How well do first-principles methods describe orthorhombic CaGeO3 perovskite?

Static dielectric constant. Experiment gives 25 (perovskite, approximate, decompressed high-pressure phase, infrared reflectivity). Calculations give 19.31 with PBEsol, 18.07 with r²SCAN and 17.36 with r²SCAN+D3(BJ).

Volume. In the lab it is 10.32 Å³/atom (diffraction). Calculations give 10.32 Å³/atom with MS2, 10.36 Å³/atom with r²SCAN, 10.08 Å³/atom with HSE06+D3, 10.79 Å³/atom with PBE, 10.08 Å³/atom with HSEsol, 10.49 Å³/atom with r²SCAN, at 300 K with vibrations, 10.11 Å³/atom with r²SCAN0, 10.33 Å³/atom with HSE06, 10.57 Å³/atom with LAK, 10.32 Å³/atom with PBE0, 10.77 Å³/atom with MACE-MPA-0 (machine-learned potential), 10.88 Å³/atom with BEEF-vdW, 10.06 Å³/atom with LDA and 10.4 Å³/atom with PBEsol.

Transverse speed of sound. Experiment gives 4.59 km/s (perovskite, isotropic aggregate value). Calculations give 4.75 km/s with r²SCAN.